Q: What does HSE06 give for HfTi2SiO8 in Pmmn (on the lattice of HfSn2SiO8)?
A: The theoretical band gap is 3.07 eV.

Q: What does PET-OMat-S (machine-learned potential) give for Mo3 Se2 Te6 Ti1 in P3m1 (remark: doubtful: it includes the strain energy of another functional's geometry)?
A: The formation energy is -0.45 eV/atom.

Task: estimate the PBEsol+DMFT result for S4 Te2 V1 Zr2 in Cm (+1.5% shear strain between [010] and [001]).
Answer: largest lasting moment of a d shell in the paramagnet 1.400 μB, largest instantaneous moment of a d shell 2.136 μB and mass enhancement of the quasiparticles 2.159

Task: estimate the evGW@r²SCAN result for Be3 Cd2 S3 Se2 in Imm2.
Answer: theoretical smallest direct gap 3.279 eV

Task: estimate the rMS-RPBEl result for P1 W1 in I4_1md.
Answer: density of states within about 0.2 eV of the Fermi level 0.524 states/eV per atom and mean Fermi velocity 4.905 10⁵ m/s

Q: What does PET-OMat-S (machine-learned potential) give for Zr6VSb2 in P-62m?
A: The bulk modulus is 99 GPa.

Q: What does EAM (force field) give for Ag5 Ni4 in I4/mmm (remark: without LO-TO splitting)?
A: The highest zone-center phonon is 254 cm-1.

Q: What does rev-vdW-DF2 give for ordered Zr0.5Ti0.5S2 in P2/m (+3% biaxial strain in the (100) plane)?
A: The energy relative to the unstrained cell is 17.89 meV/atom and the mean in-plane stress, positive in tension is 4.410 GPa.

Q: What does r2SCAN give for Cu1 Hf2 O6 Zn1 in R3?
A: The density of states within about 0.2 eV of the Fermi level is 0.444 states/eV per atom, the spin polarisation near the Fermi level is -100 % and the largest spin moment on one atom is 0.669 μB.

Task: estimate the r2SCAN result for Cr1 O12 W3 in Cm.
Answer: lattice constant a 10.67 Å, lattice constant b 10.71 Å, lattice constant c 3.843 Å, density 6.016 g/cm³, mean distance to the nearest neighbour 1.756 Å and β of the conventional cell 90.42 °

Task: estimate the r²SCAN+rVV10 result for Ag1 Hf1 Pd1 in I4mm (-0.5% uniaxial strain along [110]).
Answer: density of states within about 0.2 eV of the Fermi level 0.341 states/eV per atom and mean Fermi velocity 5.666 10⁵ m/s

Q: What does PBEsol give for KInBr3 in R3 (on the lattice of KInCl3)?
A: The electron effective mass is 0.30 m_e.

Q: What does LDA give for Ag3 Cu2 Pd2 in Cm?
A: The density of states within about 0.2 eV of the Fermi level is 0.295 states/eV per atom.

Task: estimate the HSE06 result for Al1 Ni4 Ti2 Zn1 in P-3m1 (-1.2% uniaxial strain along [1-100]).
Answer: volume 13.0 Å³/atom

Q: What does r2SCAN give for O12 W1 Y6 in R-3 (at 8 GPa)?
A: The lattice constant a is 9.621 Å, the lattice constant c is 9.184 Å, the density is 6.153 g/cm³, the mean distance to the nearest neighbour is 2.072 Å, the shortest distance from W to its first shell of neighbours is 1.929 Å and the longest distance from W to its first shell of neighbours is 1.929 Å.
As measured, O12 W1 Y6 (Fm-3m) at ambient pressure has a density of 6000 kg/m³. As measured, O12 W1 Y6 (R-3) at ambient pressure has a = 9.751, c = 9.309 Å (diffraction).

Q: What does r²SCAN+D4 give for C30H36Br2N2O4 in P-1 (remark: doubtful)?
A: The electron effective mass is 5.37 m_e.